Mo2C (Pbcn): calculated and measured properties

Superconducting temperature
- calculated, r²SCAN, by Allen and Dynes formula: 7.2 K
- calculated, r2SCAN: 6.3 K
- calculated, r²SCAN, by McMillan's formula: 6.9 K
- calculated, anisotropic Eliashberg theory in r²SCAN: 7.1 K
- calculated, isotropic Eliashberg theory in r²SCAN: 6.3 K
- expt.: 4 K (orthorhombic)
- expt.: 4.05 K (orthorhombic, low-temperature heat capacity)
- expt.: 3.2 K (by magnetisation measurements, on a powder)

Density
- calculated, PBEsol: 9.266 g/cm³
- calculated, r2SCAN: 9.09 g/cm³
- calculated, PBE: 9.036 g/cm³
- calculated, LDA: 9.4 g/cm³
- calculated, r²SCAN+rVV10: 9.15 g/cm³
- expt.: 9.18 g/cm³ (β, orthorhombic)
- expt.: 9.06 g/cm³ (orthorhombic, X-ray density)
- expt.: 8.9 g/cm³ (α)

Formation energy
- calculated, PET-OMAD-S (machine-learned potential): -0.196 eV/atom
- calculated, revPBE: -0.122 eV/atom
- calculated, revPBE+D3: -0.151 eV/atom
- calculated, HSE06: -0.132 eV/atom
- calculated, r²SCAN+D4: -0.153 eV/atom
- calculated, LAK: -0.073 eV/atom
- calculated, LDA: -0.203 eV/atom
- calculated, PET-OMat (a learned potential that was trained on PBE), at its own relaxed structure and not DFT's: -0.149 eV/atom
- calculated, r2SCAN: -0.133 eV/atom
- calculated, PBE: -0.186 eV/atom
- calculated, PBEsol: -0.205 eV/atom
- calculated, PBE0: -0.125 eV/atom
- calculated, rev-vdW-DF2: -0.172 eV/atom
- calculated, PET-OMATPES (a learned potential that was trained on r²SCAN), at its own relaxed structure and not DFT's: -0.137 eV/atom
- expt.: -52.3 kJ/mol, or -0.181 eV/atom (formation enthalpy, orthorhombic, 298 K)

Thermal expansion at 300 K
- calculated, r2SCAN: 5.2 10⁻⁶/K
- expt.: 7.8 10⁻⁶/K (β, orthorhombic)

Band gap
- calculated, HISS: 0.00 eV
- calculated, PBEsol: 0.00 eV
- calculated, PW91: 0.00 eV
- calculated, LDA (VWN): 0.00 eV
- calculated, WC: 0.00 eV
- calculated, PBE: 0.00 eV
- calculated, optB88-vdW: 0.00 eV
- calculated, r2SCAN: 0.00 eV
- calculated, PBEsol+DMFT: 0.00 eV
- calculated, OFR2: 0.00 eV
- calculated, BLYP: 0.00 eV
- calculated, HSE06: 0.00 eV
- calculated, LDA: 0.00 eV
- calculated, r²SCAN+rVV10: 0.00 eV
- expt.: 0 eV (a metal, no gap)

Bulk modulus
- calculated, r²SCAN+rVV10: 315 GPa
- calculated, LDA: 330 GPa
- calculated, r2SCAN: 308 GPa
- expt.: 307 GPa (by high-pressure x-ray diffraction)

Resistivity at 300 K
- calculated, r2SCAN: 34 μΩ cm
- expt.: 71 μΩ cm (orthorhombic)

Young's modulus
- calculated, r²SCAN+rVV10: 409 GPa
- calculated, r2SCAN: 401 GPa
- calculated, LDA: 428 GPa
- expt.: 351 GPa (ultrasonic pulse-echo)

Debye temperature
- calculated, r2SCAN: 595 K
- expt.: 473 K (α-Mo2C, orthorhombic, carbon ordered, calorimetric)
- expt.: 559 K (polycrystal, from elastic constants, ultrasonic pulse-echo)

Poisson's ratio
- calculated, r2SCAN: 0.28
- expt.: 0.264 (ultrasonic pulse-echo)